Si2Te3 (R-3m, rhombohedral) by r2SCAN+D4 → mass density 5.55 g cm⁻³, formation energy ΔE_cp relative to the most competing phases 172 meV/atom, electronic density of states at the Fermi level N(E_F) 0.47 per eV per atom [measured: Si2Te3 (hexagonal, P-31c): density 4.53 g/cm³ (X-ray)]
SnO (P31c, trigonal) by r2SCAN+rVV10 → atomic volume 17.7 Å^3/atom [measured: SnO (P4/nmm): volume 17.46 Å³/atom (diffraction)]
Ca3Pt2Ga2 (Pbcm, orthorhombic) by r2SCAN → calculated E_g 0.00 eV
ordered Mg0.5Cd0.5Te (P-4m2, tetragonal) by r2SCAN+rVV10 → atomic volume 34.0 Å^3/atom
CaAuSn (F-43m, cubic), (111) facet by r2SCAN → surface energy γ 0.79 J/m^2
Pb2P3O10 (Cm, monoclinic) by r2SCAN+rVV10 → magnetic moment per atom 0.00 μB/atom
Ca3V2O8 (C2/c, monoclinic) by r2SCAN+U → shear elastic modulus 32 GPa, E-modulus 85 GPa
CdGa2SnAs4 (I-4, tetragonal) by r2SCAN+rVV10 → atomic volume 25.0 Å^3/atom
Cu3Au3Ta2Te8 (R3m, rhombohedral), temperature: 600, bands: hse06, carriers: electrons, doping: 19 by perturbation theory (r2SCAN) → ε_∞ (AMSET input) 8.9
C10H17 (P-1, triclinic) by HSE06+D3 → calculated E_g 3.37 eV
SrCaMgPd2 (Pnma, orthorhombic) by r2SCAN → shear elastic modulus 20 GPa, E-modulus 54 GPa
IrSn (P-62m, hexagonal) by r2SCAN → E_f -0.24 eV atom⁻¹
NdTa7O19 (P1, triclinic), temperature: 300 by r2SCAN → κ_ph ∥ c (300 K, BTE, r2SCAN) 2.05 W m⁻¹ K⁻¹
CaYTa2O3N3 (R3, rhombohedral) by HSE06 → ε_∞ 6.35, frequency of the lowest Γ-point optical mode 100 cm-1, wavenumber of the highest vibrational mode at the Brillouin zone center with TO–LO splitting 1013 cm-1
Cu7Be6 (I4/mmm, tetragonal), (110) facet by r2SCAN → surface energy γ 1.94 J/m^2
CrO3 (Pnma, orthorhombic) by r2SCAN+rVV10 → mass density 3.45 g cm⁻³, formation energy ΔE_cp relative to the most competing phases 77 meV/atom, cohesive energy of the solid 4.70 eV atom⁻¹ [measured: CrO3 (Ama2): density 2.8 g/cm³; CrO3 (rhombic, Ama2): cohesive energy 4.4911 eV per atom (0 K)]
Pt2VO6 (C2/m, monoclinic) by r2SCAN+U, from the elastic constants → longitudinal sound velocity v_l (polycrystalline average) 5.53 km/s, transverse elastic wave velocity v_t of the polycrystalline material 2.74 km/s, Debye temperature (T_D) derived from the elastic tensor 395 K
Zn12GaAl3Sb8Te10 (P1) by r2SCAN → bulk modulus B 48 GPa
ZrB (R-3m) by r2SCAN, from the Fermi surface → average plasma frequency ω_p 3.73 eV
TiAuIn (F-43m, cubic), (110) facet by r2SCAN (remark: may be polar) → surface energy γ 1.66 J/m^2
SrPb4Se5 (I4/m, tetragonal), (001) facet by r2SCAN+rVV10 → surface energy γ 0.38 J/m^2
Ba6IrAu (Fdd2, orthorhombic) by r2SCAN → atomic volume 52.5 Å^3/atom
Ti5MoGa2H2 (P4/mmm) by r2SCAN → bulk modulus B 146 GPa
CuAu-ordered GaAs0.5P0.5 (P-4m2, tetragonal) by BSE on r2SCAN → X-ray linear dichroism (XLD) at the phosphorus K edge 0.09 Mb, BSE core-exciton binding energy of the first P K-edge peak -0.6 eV
stannite Cu2ZnGeSe4 by HSE06 → calculated E_g 0.88 eV [measured: Cu2ZnGeSe4 (phase not stated): band gap 1.6 eV (direct)]
Bi4Se2S (R-3m, rhombohedral) by optB86b-vdW → E_f -0.28 eV atom⁻¹
Mo4OsSi3 (I4/mcm, tetragonal) by r2SCAN → mass density 9.72 g cm⁻³, formation energy ΔE_cp relative to the most competing phases 70 meV/atom, cohesive energy of the solid 5.89 eV atom⁻¹, electronic density of states at the Fermi level N(E_F) 0.86 per eV per atom
BaLa3SbSi3O13 (P2_1, monoclinic), (010) facet by r2SCAN (remark: perhaps lowered by a distortion) → surface energy γ 1.12 J/m^2
Zr3Ti5Re (P1, triclinic) by r2SCAN → atomic volume 18.9 Å^3/atom
Mg2AgBi2 (C2/m, monoclinic) by r2SCAN+rVV10 → bulk modulus B 40 GPa
MgPo (P6_3mc, hexagonal), (10-10) facet by r2SCAN+rVV10 → surface energy γ 0.35 J/m^2
Hf2S (P6_3/mmc, hexagonal) by r2SCAN → mass density 11.11 g cm⁻³, formation energy ΔE_cp relative to the most competing phases -44 meV/atom, cohesive energy of the solid 6.40 eV atom⁻¹, electronic density of states at the Fermi level N(E_F) 0.37 per eV per atom [measured: density 11 g/cm³ (x-ray)]